Simulation summary

Formula  Symmetry  Case  Functional  Remark  Result  expt.
rhombohedral Ga5As2Sb3  R3m, No. 160  -  PBE  -  volume per atom 27.5 Å3/atom  -
beta-GaSe  P6_3/mmc, No. 194  -  HSE06  -  computed energy gap 1.71 eV  band gap 2.0 eV
monoclinic Sr2ZrRuO6  C2/m, No. 12  ε_[100] = +1.5%, uniaxial  PBEsol  -  volume per atom 12.9 Å3/atom  -
trigonal Al2ScN3  P3m1, No. 156  ε_[1-100] = +3%, uniaxial  PBEsol  -  CBM effective mass 0.81 m0  -
orthorhombic RuIr2NbO8  Cmm2, No. 35  -  CHGNet 0.3.0 (machine-learned potential)  -  volume per atom 11.3 Å3/atom  -
zinc-blende AlP  -  -  PBE  without LO-TO splitting  ω_max(Γ) 426 cm^-1  zone-centre TO phonon 439 cm⁻¹ (sphalerite, 298 K)
trigonal Mg2PBr  P3m1, No. 156  -  PBE  -  length of lattice vector a 3.986 Å; lattice parameter c 6.798 Å; ρ_calc 2.831 g/cc; average nearest-neighbour interatomic distance 2.585 Å; shortest P–neighbor distance in the first coordination shell 2.536 Å; distance from phosphorus to the furthest atom in its first coordination sphere 2.638 Å  -
tetragonal AlCo6InN2  P4/mmm, No. 123  fixed ScCo6InN2 cell  PBEsol  -  D(E) averaged from about 0.2 eV below to about 0.2 eV above EF 0.732 states/eV per atom; spin polarization ratio near the Fermi energy -24.99 %; maximum local spin moment 0.829 μB  -